Calculated properties

Compound, Space group, Case, Theory, Average volume per atom [Å3/atom], measured
CrB-type YGe, No. 63, -, SG4, 22, -
beta-GaSe, P63/mmc, started as P63/mmc, PET-OMAD-S+D3(BJ) (machine-learned potential), 23, volume 24.13 Å³/atom (diffraction)
Nb2PtAu, Cmmm, -, r2SCAN, 17, -
SnZn2Hf3, No. 123, -, optB88-vdW, 20, -
trigonal barium disilicide, -, +1.5% biaxial strain parallel to (0001), PBEsol+D3, 24, unstrained BaSi2 (P-3m1): volume 25.20 Å³/atom (diffraction)
HgCuAgSiSe4, No. 82, -, LDA, 23, -
CuAg3, No. 123, -, r2SCAN, 16, -
B1 cadmium selenide, -, 2 GPa, SCAN, 22, CdSe (P63mc) at ambient pressure: volume 28.05 Å³/atom (diffraction)